Crystal  Space group  Case  Functional  Remark  Result  experiment
Sc2GeSb  No. 166  on the lattice of Sc2SnSb  OFR2  -  calculated band gap 0.00 eV  -
Co8Al3C  No. 89  on the lattice of W8Al3C  PBEsol+DMFT  -  largest lasting moment of a d shell in the paramagnet 1.056 μB; largest instantaneous moment of a d shell 1.686 μB; mass enhancement of the quasiparticles 3.134  -
CuAu-type CuInS2  -  -  SevenNet-l3i5+D3(BJ) (machine-learned potential)  without LO-TO splitting  highest zone-center phonon frequency 302 cm-1  CuInS2 (I-42d): highest zone-centre phonon 328 cm⁻¹ (infrared spectroscopy)
PbSi3C3Sn  No. 6  -  DFT-r2SCAN  -  formation energy 0.49 eV/atom  -
Mg3Nb2O8  C2/m  -  DFT-HSE06  -  calculated smallest direct gap 6.084 eV  -
CaHN  No. 107  -  DFT-PBEsol  -  highest zone-centre vibration of the computed cell 3299 cm⁻¹  -
CsScSeTe  No. 160  -  MACE-MPA-0 (machine-learned potential)  -  shear modulus (Hill average) 20.96 GPa; Young's modulus (Hill average) 51.86 GPa; elastic constant C11 60.55 GPa; elastic constant C12 17.70 GPa; elastic constant C13 18.12 GPa; elastic constant C33 67.47 GPa  -
BaCu2AlS4  No. 121  -  vdW-DF-C09  -  formation energy -1.13 eV/atom  -
GeS2  I-42d  -  DFT (LDA)  doubtful: it relaxed to a cell whose proportions differ from the given one's by over 8%; without LO-TO splitting  highest zone-center phonon frequency 400 cm-1  -
LuZrTi2P2  I4mm  -0.75% biaxial strain in the (001) plane  DFT-HSE06  -  volume 16.8 Å³/atom  -
CuAl5  No. 47  on the lattice of AgAl5  DFT (LDA)  -  calculated band gap 0.00 eV  -
Zn4HgS5  No. 160  -  DFT-PBEsol  doubtful  static dielectric constant 11.1  -
Nb6C3N  No. 146  -  DFT-r2SCAN  -  volume 12.9 Å³/atom  -
Ba2Y2Ag2S2Te3Se  No. 8  -  DFT-PBEsol  -  bulk modulus 49 GPa  -
In4BAs4Sb  R3m  -  PET-MAD-S 1.6 (machine-learned potential)  -  lowest optical phonon at the zone centre (negative if imaginary) 31.80 cm⁻¹  -
CuCd2GaTe4  No. 121  -  B3LYP  -  calculated band gap 1.33 eV  -